DFT results

La2FeRhO6 (space group R-3); SOGGA; max. atomic spin moment ms 3.739 Bohr magnetons; median of the optical transition energies 2.357 eV
PdSi2 (space group Pnnm); HSE06; calculated bandgap 0.00 eV
PbSi6C3Ge4 (space group R3m, no. 160); vdW-DF2; density of states within about 0.4 eV of the Fermi energy 0.105 states/eV per atom
CuMnO2 (space group P-1); WC; max. atomic spin moment ms 3.446 Bohr magnetons; vs experiment: ordered moment 3.03 μB (triclinic low-temperature crednerite (C-1 setting), for Mn, 4 K, neutron powder diffraction)
VRe (space group Imma, no. 74); PBEsol; atomic volume 13.6 Å³ per atom
KAuS2O8 (space group P-1, no. 2); r²SCAN; median of the optical transition energies 8.859 eV
Co3Sn2Sb (space group P4/mmm, no. 123); LDA (remark: doubtful: it includes the strain energy of another functional's geometry); enthalpy of formation 0.18 eV/atom
TlPbGeO3F (space group P-6m2), at 15 GPa; LAK; calculated Eg^dir 2.969 eV
CoIn2 (space group Fm-3m, no. 225), lattice parameters set to PdIn2 values; PBEsol; net spin moment 0.00 μ_B/atom
InGa6P3As4 (space group R3m, no. 160); PET-OMAD-S+D3(BJ) (machine-learned potential) (remark: without LO-TO splitting); maximum zone-center phonon frequency (no LO-TO splitting) 378 cm-1
Cd4ZnS3Te2 (space group Cm, no. 8); r²SCAN; calculated bandgap 1.02 eV
HfTi3C3Si (space group R3m, no. 160), under uniaxial strain of +1% in the [0001] direction, other dimensions fixed; HSE06; density of states within about 0.2 eV of the Fermi energy 0.258 states/eV per atom; elastic strain energy 1.386 meV per atom; σ_uniaxial (tensile > 0) 3.595 GPa
Fe2Pd3Ni3 (space group Pm, no. 6), (001) biaxial strain, ε = +0.75%; PBEsol; net spin moment 1.05 μ_B/atom
Sc4O3 (space group I4/mmm, no. 139); OFR2; enthalpy of formation -2.58 eV/atom
TiAu6Sn (space group C2/m); PBEsol; atomic volume 17.6 Å³ per atom
C6H14N4O4S2 (space group P-1, no. 2); r2SCAN+D3(BJ); enthalpy of formation -0.44 eV/atom
Si2C3 (space group C2/m), +2% uniaxial strain along [100]; GFN1-xTB (tight binding); atomic volume 10.6 Å³ per atom
CaZn3In (space group I4mm, no. 107); r2SCAN-L; density of states within about 0.2 eV of the Fermi energy 0.421 states/eV per atom
C6H18F2N2Pd (space group C2/m, no. 12); optB88-vdW; calculated Eg^dir 2.356 eV
Be3HgS4 (space group P-43m); HLE17; orientationally averaged effective hole mass (harmonic average) 0.565 m_e
HfZr2Ru4Ge4 (space group Immm, no. 71); r²SCAN; enthalpy of formation -0.61 eV/atom
NbMo7 (space group P4/mmm, no. 123); MACE-MPA-0 (machine-learned potential); softest optical mode frequency at q = 0 (negative if unstable) 143.3 cm-1
beta-oxygen, (0001) biaxial strain, ε = -1%; HSEsol; net spin moment 1.00 μ_B/atom
tungsten trioxide (space group P4/nmm, no. 129), under +2.25% shear between [100] and [001]; LDA; calculated bandgap 0.36 eV; vs experiment: unstrained WO3 (P21/c): band gap 2.6 eV (bulk)
Sc3FeO6 (space group Cmc21, no. 36); LAK (remark: not the ground state); orientationally averaged effective hole mass (harmonic average) 1.786 m_e; max. atomic spin moment ms 3.974 Bohr magnetons
Ti3Te4 (space group C2/m, no. 12); rSCAN; density of states within about 0.2 eV of the Fermi energy 0.844 states/eV per atom
Rh3Zn2Sb (space group P-3m1), -2.4% uniaxial strain along [11-20]; r²SCAN; atomic volume 14.5 Å³ per atom
TiPdCuIn (space group F-43m); PET-OMat-S (machine-learned potential); softest optical mode frequency at q = 0 (negative if unstable) 108.4 cm-1
Na3MoO4 (space group I-42m, no. 121), lattice parameters set to Na3CrO4 values; HSE06; max. atomic spin moment ms 0.685 Bohr magnetons
RbAuF4 (space group P4/mmm); SevenNet-0 (machine-learned potential); enthalpy of formation -1.57 eV/atom
Mn2Fe9Co (space group P-6m2); PBEsol (remark: doubtful); enthalpy of formation -0.03 eV/atom
ZnSnAsP (space group I212121); GW (G0W0 from r2SCAN); calculated Eg^dir 1.147 eV